{"formula": "chalcopyrite LiAlTe2", "xc": "r2SCAN+rVV10", "cell volume per atom [A^3/atom]": 29.8}
{"formula": "LaNiAsN", "sg": "P4/nmm", "xc": "r2SCAN", "cell volume per atom [A^3/atom]": 15.9}
{"formula": "vacancy-ordered double perovskite Cs2TeBr6", "experimental value": "volume 35.85 Å³/atom (diffraction)", "xc": "r2SCAN+rVV10", "cell volume per atom [A^3/atom]": 35.6}
{"formula": "TiH4As2O9", "sg": "I4, tetragonal", "xc": "r2SCAN", "cell volume per atom [A^3/atom]": 10.7}
{"formula": "AcAgH3", "sg": "Pm-3m, cubic", "xc": "r2SCAN", "cell volume per atom [A^3/atom]": 13.2}
{"formula": "AgCdI3", "sg": "Cc, monoclinic", "xc": "PBEsol", "cell volume per atom [A^3/atom]": 37.2}
{"formula": "LiYSe", "sg": "R-3m, rhombohedral", "xc": "r2SCAN", "cell volume per atom [A^3/atom]": 22.9}
{"formula": "Mo5GaGe2", "sg": "I4/mcm, tetragonal", "xc": "r2SCAN", "cell volume per atom [A^3/atom]": 15.0}
{"formula": "SnClF", "sg": "Pnma, orthorhombic", "experimental value": "volume 22.59 Å³/atom (diffraction)", "xc": "r2SCAN+rVV10", "cell volume per atom [A^3/atom]": 22.1}
{"formula": "BaIn2Po4", "sg": "I-4", "xc": "r2SCAN+rVV10", "cell volume per atom [A^3/atom]": 40.7}
{"formula": "Tl3ReO5", "sg": "I4mm, tetragonal", "xc": "r2SCAN", "cell volume per atom [A^3/atom]": 18.2}
{"formula": "Li5Pt2", "sg": "P4/mbm, tetragonal", "xc": "LDA", "cell volume per atom [A^3/atom]": 14.2}